DFT results

WC run on MgCdZnSe3 (space group P3m1), on the lattice of MgCdZnS3 finished: directional harmonic mean hole mass ⟨1/mh*⟩⁻¹ = 0.325 m_0
PBE+U run on GdTiO₃ (space group No. 62) finished: heat of formation = -3.58 eV atom⁻¹
GGA-PBE run on Heusler Co₂MnTi (space group No. 225) finished: density of states N(E) averaged over approximately EF ± 0.2 eV = 0.487 states/eV per atom, Fermi velocity averaged over the Fermi surface = 2.996 10⁵ m/s, spin polarization around the Fermi energy = 59.72 %, highest spin magnetic moment among all atomic sites = 3.114 Bohr magnetons
MACE-MPA-0 (machine-learned potential) run on Mn₄GaAlB₄ (space group No. 65), under biaxial strain of -1% in the (010) plane finished: volume per atom = 9.1 Å³ per atom
r²SCAN run on In₃P₂As (space group No. 25) finished: calculated E_gap = 0.66 eV
r²SCAN run on InBAl2N4 (space group P-42m) finished: calculated direct gap Eg,dir = 2.506 eV
GGA-PBE run on RbBr (space group Fm-3m), on the lattice of KBr finished: CBM effective mass = 0.36 m_0
r²SCAN run on HfN (space group P-6m2) finished: volume per atom = 12.0 Å³ per atom [observed: HfN (Fm-3m): volume = 11.53 Å³/atom (diffraction)]
GGA-PBE run on hexagonal La2O3 (space group P-3m1), -1% uniaxial strain along [0001] finished: mean transverse normal strain = 0.251 %
LDA run on Sr₂NbPbO₆ (space group No. 123) finished: volume per atom = 14.3 Å³ per atom
GGA-PBEsol run on cesium silver antimony chloride double perovskite (space group No. 225), (110) in-plane biaxial strain of +2%, no out-of-plane cell relaxation finished: lowest ω_opt(Γ) (< 0 if imaginary) = 21.60 cm^-1, direction-averaged optical dielectric constant = 4.647, directionally averaged long-wavelength refractive index = 2.156
MACE-MPA-0+D3(BJ) (machine-learned potential) run on marcasite ruthenium diphosphide, uniaxially strained by +3% along [100] finished: volume per atom = 14.4 Å³ per atom [observed: unstrained RuP2 (Pnnm): volume = 14.42 Å³/atom (diffraction)]
GGA-PBEsol run on Co₂AgAu (space group No. 187) finished: volume per atom = 14.0 Å³ per atom
GGA-PBEsol run on RuCoNi (space group I4mm) finished: heat of formation = 0.14 eV atom⁻¹
LDA run on IrNi (space group No. 65) finished: density of states N(E) averaged over approximately EF ± 0.2 eV = 1.810 states/eV per atom, Fermi velocity averaged over the Fermi surface = 2.920 10⁵ m/s
GGA-PBEsol run on rutile GeO2 (space group P42/mnm), +0.8% uniaxial strain along [100] (remark: without LO-TO splitting) finished: maximum zone-center phonon frequency (no LO-TO splitting) = 813 cm^-1 [observed: unstrained GeO2 (rutile-type, P42/mnm): highest zone-centre phonon = 873 cm⁻¹ (300 K, micro-Raman spectroscopy)]
optB88-vdW run on Tl₂SnPbI₆ (space group No. 83) finished: CBM effective mass = 0.18 m_0
TPSS run on LaSb₃O₈ (space group No. 8) finished: directional harmonic mean hole mass ⟨1/mh*⟩⁻¹ = 2.126 m_0
GGA-PBE run on WSTe, nanosheet, in-plane strain: +0.5%, biaxial (remark: doubtful) finished: CBM depth below vacuum = 3.15 eV
PET-OMat-S (machine-learned potential) run on RuBiO₃ (space group No. 221) finished: volume per atom = 12.6 Å³ per atom
PBE+U run on KMnSbO₄ (space group No. 148) finished: heat of formation = -1.94 eV atom⁻¹
GFN1-xTB (tight binding) run on TaMo₃S₈ (space group No. 44) (remark: doubtful: it relaxed to a cell whose proportions differ from the given one's by over 8%) finished: volume per atom = 17.4 Å³ per atom
GGA-PBEsol run on magnesium ferrite (space group No. 227) (remark: not the ground state) finished: density ρ = 4.484 g cm⁻³, mean nearest-neighbour distance = 1.985 angstrom, a-axis length = 8.399 angstrom, mean distance d_avg of the 6 nearest atoms from the Fe site = 2.015 angstrom [observed: density = 4.52 g/cm³ (spinel, X-ray density), a = 8.36 Å (spinel, inversion 0.90)]
GGA-PBEsol run on LaYTi₂O₆ (space group No. 225) finished: a-axis length = 7.752 angstrom, density ρ = 5.981 g cm⁻³, mean nearest-neighbour distance = 2.099 angstrom
PBE0@PBE run on Pb₂CdI₆ (space group No. 156) finished: calculated E_gap = 3.34 eV
RPBE run on PbHgSTe (space group No. 123) finished: density of states N(E) averaged over approximately EF ± 0.2 eV = 0.379 states/eV per atom
GGA-PBEsol run on LaH2F (space group P6/mmm), +2% uniaxial strain along [11-20], other dimensions held finished: mean nearest-neighbour distance = 2.336 angstrom, minimum first-shell coordination distance d_min of La = 2.305 angstrom, first-shell La bond distance (max.) = 2.420 angstrom
GGA-PBEsol run on HfZrS4, sheet, +3% biaxial strain in its plane finished: E_vac − E_VBM = 6.57 eV
GGA-PBE run on nickel orthotellurate (space group No. 146) (remark: doubtful: it includes the strain energy of another functional's geometry) finished: heat of formation = -0.73 eV atom⁻¹ [observed: formation enthalpy = -1265 kJ/mol (powder, 298 K, transpiration vapour pressure)]
GGA-PBEsol run on In2CrF4 (space group I4/mmm) finished: magnetic moment per atom = 0.53 Bohr magnetons per atom
PBE+D3(BJ) run on V₂Mo₂O₁₁ (space group No. 166), uniaxially strained by -1% along [0001] finished: strain-induced change in total energy = 0.186 meV per atom, stress along the uniaxial loading direction (positive for tension) = -0.411 GPa
LDA run on Sn₃PtS₈ (space group No. 166) finished: CBM effective mass = 0.46 m_0